Calculated properties

* scheelite-type CaMoO4: HSE06@PBE calculated band gap 5.26 eV [measured: band gap 3.79 eV (tetragonal scheelite, powder, UV-vis diffuse reflectance)]
* As2S3 [C2/m]: r2SCAN+D3(BJ) calculated band gap 1.01 eV [measured: As2S3 (phase not stated): band gap 2.5 eV (single crystal, indirect, optical absorption)]